DFT results

| crystal | space group | system | method | volume [Å3/atom] | experiment |
|---|---|---|---|---|---|
| tetragonal ZrSrO<sub>3</sub> | I4/mcm, #140 | -2% uniaxial strain along [110] | rigid-ion Morse (force field) | 14 | unstrained ZrSrO3 (Pnma): volume = 13.79 Å³/atom (diffraction) |
| Na<sub>6</sub>CS | Pmmm, #47 | at 3 GPa | PET-MAD-S 1.6 (machine-learned potential) | 23 | - |
| W6Mo | Fmmm | - | EAM (force field) | 16 | - |
| ZnPbSe<sub>2</sub> | R-3m, #166 | - | PBEsol | 23 | - |